DFT results

crystal	space group	system	functional	calculated Eg [eV]	observed
Ba4Sn3Ge9	Cm	-	HSE12s	0.0	-
CaK2Br4	-	(100)-oriented slab, about 12 Å thick (on the ordered crystal's own axes)	HSE	5.3	-
1T-NbSe2	P-3m1, trigonal	-	BEEF-vdW	0.0	NbSe2 (P63/mmc): band gap 0 eV (a metal, no gap)
InAg2Au	I4/mmm, tetragonal	(100) surface plane, 8.2 Å film	GGA-PBEsol	0.0	-
AgBr3	R-3m, rhombohedral	(11-20) surface plane, 6.3 Å film	HSE	2.0	-
Ag2GeTe3	Cc, monoclinic	(010) surface plane, 20.0 Å film	GGA-PBEsol	0.2	bulk Ag2GeTe3 (phase not stated): band gap 0.25 eV (electrical)
BiCuBaSe3	P21/m, monoclinic	-	DFT-LDA	0.5	-
ZrPt7Si2	I4/mmm	(100) surface, 4.0 Å film	HSE	0.0	-